First-principles data

## α-Zn2V2O7 (C2/c)
r²SCAN results
volume: 13.2 Å³/atom
experiment: Zn2V2O7 (C2/m): volume = 12.71 Å³/atom (diffraction)

## Zr2Hf2CN3 (P3m1), under 4.5 GPa
r²SCAN results
density of states within about 0.2 eV of the Fermi level: 0.243 states/eV per atom

## Pb4SnSe5 (R-3m), -2.4% [1-100] uniaxial strain
GGA-PBEsol results
energy relative to the unstrained cell: 2.560 meV/atom
uniaxial stress, positive in tension: -1.200 GPa

## Mg6SSeTe4 (P3m1), sheared by +3.38% between the [0001] and [11-20] axes
HSE results
mean distance to the nearest neighbour: 2.653 Å
shortest distance from Se to its first shell of neighbours: 2.563 Å
longest distance from Se to its first shell of neighbours: 2.646 Å

## ordered In2Si1.5Ge0.5O7 (R-3m)
r²SCAN results
hole mass (harmonic mean over directions): 3.110 m_e
median energy of the optical transitions: 11.03 eV

## SnZn2PbTe4 (Pmmm)
revTPSS results
remark: doubtful: it includes the strain energy of another functional's geometry
formation energy: -0.16 eV/atom

## Ta4NbC5 (I4/m)
OFR2 results
remark: doubtful: it includes the strain energy of another functional's geometry
formation energy: -0.71 eV/atom

## Al4CuYGe2 (R-3m)
GGA-PBEsol results
elastic constant C33: 161.0 GPa
elastic constant C44: 60.58 GPa
Poisson's ratio (Hill average): 0.235
longitudinal speed of sound in a polycrystal: 6.006 km/s
transverse speed of sound in a polycrystal: 3.534 km/s
elastic Debye temperature: 441.0 K